GaIn2AsSb2(010) slab (space group Imm2, #44), 13.3 Å slab / r²SCAN / ionization energy 4.64 eV
Al2B3N5(100) slab (space group C2, #5), 9.4 Å slab / PBEsol / ionization energy 5.65 eV
c-boron nitride(110) slab, 5.1 Å slab / PBE / ionization energy 6.46 eV
beta-GaS (space group P63/mmc), sheet, 1 layer / r²SCAN+D3(BJ)-ATM / ionization energy 6.47 eV [expt.: GaS (P63/mmc): ionisation energy 6.5 eV]
HfSSe (space group P3m1, #156), 2D sheet, N = 2 layers / LDA (remark: doubtful) / ionization energy 6.10 eV
ZnMgO2(010) slab (space group Cm, #8), 6.5 Å slab / LDA / ionization energy 5.94 eV
HfZrN2I2 (space group R3m), sheet, 1 layer / optB88-vdW (remark: doubtful) / ionization energy 5.26 eV
sinoite (disilicon dinitride oxide), (010) surface, 11.0 Å slab / PBEsol+D3(BJ) / ionization energy 6.59 eV
MoAsBr (space group R3m), sheet, 1 layer / rev-vdW-DF2 (remark: doubtful) / ionization energy 6.11 eV
chalcopyrite silver aluminum disulfide(110) slab (space group I-42d, #122), 9.9 Å slab / PBEsol+D3(BJ) / ionization energy 6.06 eV
baddeleyite (zirconium oxide), (001) surface, 10.6 Å slab / PBEsol / ionization energy 7.20 eV
Sb2Se3 (space group Pnma), sheet, 1 layer / SCAN / ionization energy 5.35 eV [expt.: Sb2Se3 (orthorhombic, Pbnm setting, Pnma): ionisation energy 5.13 eV ((100) face, XPS valence band edge and secondary electron cut-off)]